Simulation summary

Crystal & Space group & System & Method & Remark & Result & experiment \\
\hline
tetragonal SnK2Cl6 & P4/mnc & -1.5% [001] uniaxial strain & DFT-PBE & doubtful & directionally averaged hole effective mass (harmonic mean) 1.786 mₑ & - \\
GeBiSbS4 & R3m & - & rev-vdW-DF2 & - & mean atomic volume 23.8 Å3/atom & - \\
Zn2AuMn3 & Cmmm & - & DFT-r2SCAN & - & electronic DOS in a window of about ±0.2 eV centered on the Fermi energy 0.403 states/eV per atom; degree of spin polarisation around E_F -25.90 %; largest single-site spin moment (m_max) 3.966 μ_B & - \\
Zn3CdMg2O6 & P3m1 & (11-20) in-plane biaxial strain of -2.4% & DFT-PBEsol & - & average electron effective mass 0.25 mₑ & - \\
VNbO5 & Cm & - & HSEsol & - & computed bandgap 3.03 eV & - \\
Co3Ti3GeSi2 & P-6 & - & WC & - & electronic DOS in a window of about ±0.2 eV centered on the Fermi energy 0.750 states/eV per atom & - \\
NbWS2Se2 & P3m1 & - & DFT (LDA) & - & mean atomic volume 18.9 Å3/atom & - \\
Ga3Sc4BN8 & Pm & - & PET-OMat-S (machine-learned potential) & - & mean atomic volume 12.4 Å3/atom & - \\
MoCr2N3 & Immm & - & DFT (LDA) & - & net magnetic moment μ 0.67 μ_B/atom & - \\
Sb2SeTe2 & - & 2D slab & DFT-PBE & - & cell parameter a 4.232 Å; avg. NN distance r_NN 2.974 Å; out-of-plane distance between the outermost atoms 7.282 Å & - \\
cubic ZrO2 & - & - & MACE-MPA-0 (machine-learned potential) & without LO-TO splitting & highest-frequency Γ mode without LO–TO splitting 537 cm-1 & ZrO2 (monoclinic, P21/c): highest zone-centre phonon 753 cm⁻¹ (powder, Raman spectroscopy) \\
W2Mo & Fmmm & +3% uniaxial strain along [100], other dimensions held & DFT-PBEsol & - & electronic DOS in a window of about ±0.2 eV centered on the Fermi energy 0.540 states/eV per atom & - \\
GeSe & - & 2D slab, +6% in-plane biaxial strain & DFT-PBE & - & average electron effective mass 0.33 mₑ & - \\
ordered Hf0.5Zr0.5GeSe4 & C222 & - & DFT (LDA) & doubtful: the gap is so narrow that the bands may be crossed or inverted & computed minimum direct energy gap 0.103 eV & - \\
rocksalt SrTe & - & - & DFT-PBEsol & - & mean atomic volume 36.2 Å3/atom & - \\
ZrPbTe3 & P63/mmc & - & PET-OMat-S (machine-learned potential) & - & enthalpy of formation -0.39 eV/atom & - \\